At the DFT (r2SCAN) level, coesite (SiO2) shows a formation energy of -3.0 eV/atom. Measurements on it find a formation enthalpy of -907.7 kJ/mol (298.15 K, lead borate solution calorimetry against quartz). According to r2SCAN+U, quasi-harmonic to first order, Mn5O8 [No. 12] has a directionally averaged coefficient of linear thermal expansion α_L at 300 K from r2SCAN+U of 6.8 10⁻⁶/K, a mean linear thermal expansion coefficient from 300 to 1000 K calculated with r2SCAN+U of 8.3 10⁻⁶/K, a mean Grüneisen coefficient at 300 K using Hubbard-corrected r2SCAN of 1.06, a product of volumetric thermal expansion coefficient and isothermal bulk modulus at 300 K (r2SCAN+U) of 3.05 MPa/K, a r2SCAN+U a-axis linear CTE at 300 K of 7.5 10⁻⁶/K and a b-axis thermal expansion coefficient at 300 K (r2SCAN+U) of 6.6 10⁻⁶/K. At the DFT (r2SCAN) level, C14 Fe2Zr (10-13) [No. 194] shows a surface formation energy of 2.4 J/m^2. At the DFT (r2SCAN) level, InCu3 [No. 194] shows a calculated band gap E_g of 0.0 eV. At the DFT (r2SCAN) level, PdMg2La [No. 63] shows a formation energy of -0.5 eV/atom. At the derived from r2SCAN and from the RPA on formation and cohesion (on r2SCAN's orbitals) level, Ga4Bi2O9 [No. 55] shows a formation energy difference (RPA − DFT) of -0.039 eV/atom. At the hybrid DFT (HSE06) level, AuYS2 [No. 166] shows a net magnetic moment μ of 0.0 μ_B/atom. At the hybrid DFT (HSE06) level, Sn3BaO4 [No. 190] shows a net magnetic moment μ of 0.0 μ_B/atom. At the r2SCAN+U level, NaLi2CuCO7P [No. 11] shows a net magnetic moment μ of 0.0 μ_B/atom. At the derived from r2SCAN and from AFQMC on cohesion (with the RPA's size correction) level, LiZnP [F-43m] shows an AFQMC cohesive energy density of 0.1826 eV/Å³. According to DFT (r2SCAN), Mo3Sr4O10 [No. 139] has a density ρ of 5.87 g cm⁻³, a decomposition energy ΔE_d (compound minus competing phases) of -1 meV atom⁻¹, a cohesive energy of 5.77 eV/atom and a total DOS at the Fermi energy of 0.17 per eV per atom. At the DFT (r2SCAN) level, PdRhAs [No. 129] shows a formation energy of -0.5 eV/atom. According to DFT (r2SCAN), Zn6Ni6Y (110) [No. 71] (no spin) has a surface formation energy of 1.6 J/m^2. At the DD-r2SCANH with spin-orbit coupling level, GaZn2CuTe4 [No. 82] shows a calculated band gap E_g of 1.3 eV. According to the RPA on formation and cohesion (on r2SCAN's orbitals), SnTl2F6 [No. 164] (remark: from white Sn) has an E_f (RPA) of -2.39 eV/atom. At the DFT (r2SCAN) level, Pd3Si [No. 62] shows a density ρ of 9.94 g cm⁻³, a decomposition energy ΔE_d (compound minus competing phases) of -52 meV atom⁻¹, a cohesive energy of 4.85 eV/atom and a total DOS at the Fermi energy of 0.20 per eV per atom. When it is measured, the density is 10.12 g/cm³ (cementite (D011), calculated from X-ray cell). At the the RPA on formation and cohesion (on r2SCAN's orbitals) level, TeO3 [R-3c] shows a cohesive energy E_coh from ACFDT-RPA of 3.37 eV/atom and an E_f (RPA) of -0.97 eV/atom. In experiments on TeO3 (R-3c), the formation enthalpy is -352 kJ/mol. At the hybrid DFT (HSE06) level, Ba3S4I2 [No. 12] shows a calculated band gap E_g of 3.0 eV. According to DFT (r2SCAN), FeCo5Ga2 [P4/mmm] has an incompressibility of 189 GPa. According to hybrid DFT (HSE06), V5Li3O8 [No. 166] has a net magnetic moment μ of 0.1 μ_B/atom. At the DFT (r2SCAN) level, TiHf2N2 [No. 12] shows a formation energy of -1.6 eV/atom. At the DFT (r2SCAN) level, Sr2NI (10-14) [No. 166] shows a surface formation energy of 0.3 J/m^2. At the DFT (r2SCAN) level, W2BaO6 [No. 12] shows a density ρ of 7.32 g cm⁻³, a decomposition energy ΔE_d (compound minus competing phases) of 67 meV atom⁻¹ and a cohesive energy of 6.44 eV/atom. According to DFT (HSE06), orthorhombic La2CoO4 [Cmce] has an E_g (HSE06 starting point for G₀W₀) of 3.32 eV.